Calculated properties

- manganese germanide (MnGe) (space group P2_13, No. 198), uniaxially strained by +3% along [001]: r²SCAN N(E) within ~0.2 eV of EF 0.440 states/eV per atom, spin polarization near EF -11.89 %, highest spin moment of any atom 2.586 μ_B; vs observed: unstrained MnGe (B20 cubic, P213): ordered moment = 1.83 μB (for Mn, 10 K, neutron powder diffraction)
- iron zinc germanide (Fe6ZnGe) (space group P4/mmm, No. 123): r2SCAN+rVV10 N(E) within ~0.2 eV of EF 0.411 states/eV per atom, spin polarization near EF -40.97 %, highest spin moment of any atom 2.691 μ_B
- ordered LaCuAl0.5Ga2.5 (space group Amm2, No. 38), uniaxially strained by +2.4% along [001]: HISS+SOC N(E) within ~0.2 eV of EF 0.259 states/eV per atom
- Y-Pd compound Y8Pd (space group P-62m, No. 189): r²SCAN N(E) within ~0.2 eV of EF 1.269 states/eV per atom